{"formula": "NaMnAs", "sg": "P4/nmm", "xc": "r²SCAN", "max. atomic spin moment m_s [μ_B]": 3.923, "expt.": "ordered moment 4.01 μB (powder, for Mn, 14 K, neutron diffraction)"}
{"formula": "CrVO4", "sg": "Imma", "xc": "rSCAN", "max. atomic spin moment m_s [μ_B]": 2.822, "expt.": "CrVO4 (Cmcm): ordered moment 2.1 μB (powder, for Cr, 4.2 K, low-resolution neutron diffraction)"}
{"formula": "VTe2", "case": "sheet, +0.75% uniaxial strain in its plane, at right angles to a shortest lattice vector", "xc": "DFT-LDA", "max. atomic spin moment m_s [μ_B]": 0.540}
{"formula": "Li3BiNi2O6", "sg": "C2/m", "xc": "r²SCAN", "max. atomic spin moment m_s [μ_B]": 1.650}
{"formula": "MgCo3O4", "sg": "Pm", "xc": "GGA-PBEsol", "max. atomic spin moment m_s [μ_B]": 2.526}
{"formula": "V2In3MnO9", "sg": "Ama2", "xc": "PBE+U", "max. atomic spin moment m_s [μ_B]": 4.540}
{"formula": "NiSnI6", "sg": "R3", "xc": "mBJ", "max. atomic spin moment m_s [μ_B]": 1.512}
{"formula": "EuAg3Hg2", "sg": "Cmmm", "xc": "GGA-PBEsol", "max. atomic spin moment m_s [μ_B]": 6.598}